BaSr5SPo3Te2 (Cm) was studied in GAM, where its volume equals 40.5 Å³/atom. Within PBEsol, MnCoNi3 (Cm) is found to have a volume of 10.7 Å³/atom. ScCu4In (F-43m, cubic) (+0.8% uniaxial strain along [001]) was studied in OFR2, where its volume equals 14.2 Å³/atom. Within r²SCAN, K2Pt3Se4 (Fmmm, orthorhombic) is found to have a volume of 26.4 Å³/atom. Within PBEsol, TaZrCN (Pmm2, orthorhombic) is found to have a volume of 11.4 Å³/atom. HfZr2SSe5 (Cm, monoclinic) was studied in HSE06+D3, where its volume equals 25.4 Å³/atom. Pt6SnPb5 (R32) was studied in rev-vdW-DF2, where its volume equals 22.9 Å³/atom. Within r²SCAN, Au2AgNiIn2 (C2, monoclinic) is found to have a volume of 18.3 Å³/atom. Within SOGGA, Sr2Ca2Cd2As2SbP (Cm) is found to have a volume of 26.4 Å³/atom. potassium magnesium vanadate (Cmcm, orthorhombic) was studied in PET-OMAD-S (machine-learned potential), where its volume equals 13.2 Å³/atom. Within PBEsol, zinc metatitanate (Cmc2_1, orthorhombic) is found to have a volume of 10.5 Å³/atom. Within optPBE-vdW, Hg3GeSe4 (C2, monoclinic) (remark: doubtful: it relaxed to a cell whose proportions differ from the given one's by over 8%) is found to have a volume of 30.8 Å³/atom. Cu4Zn3Al (I4/mmm, tetragonal) was studied in PBEsol, where its volume equals 12.4 Å³/atom. Cd2ZnS3 (Imm2, orthorhombic) was studied in PET-OMAD-S (machine-learned potential), where its volume equals 22.7 Å³/atom. Within HSE06, Na7LiO4 (Imm2, orthorhombic) is found to have a volume of 15.3 Å³/atom. Sc2AlGaN4 (C2/m, monoclinic) was studied in PBEsol, where its volume equals 10.0 Å³/atom. Within HSE06, K3AuI2 (I4/mmm) is found to have a volume of 44.0 Å³/atom. Within HSE06, TlCdInI3Br3 (P1, triclinic) is found to have a volume of 39.4 Å³/atom. famatinite Cu3SbS4 (I-42m, tetragonal) (+1% uniaxial strain along [100]) was studied in r²SCAN, where its volume equals 19.4 Å³/atom. As measured, unstrained Cu3SbS4 (I-42m) has a volume of 19.49 Å³/atom (diffraction). wurtzite-derived Mg2PN3 (+1% biaxial strain in the (100) plane) was studied in PBEsol, where its volume equals 10.9 Å³/atom. In experiments on unstrained Mg2PN3 (Cmc21), the volume is 10.87 Å³/atom (diffraction). Within PBEsol, Rh2O3(II)-type indium oxide (+4.5% biaxial strain in the (001) plane) is found to have a volume of 13.0 Å³/atom. As measured, unstrained In2O3 (R-3c) has a volume of 12.61 Å³/atom (diffraction). MgZn2O3 (Immm, orthorhombic) was studied in HSE06, where its volume equals 9.6 Å³/atom. Within r²SCAN+SOC, LuYBi2 (C2/m, monoclinic) is found to have a volume of 30.5 Å³/atom. Within MS1, Au2TiAl (P4/mmm, tetragonal) is found to have a volume of 16.2 Å³/atom.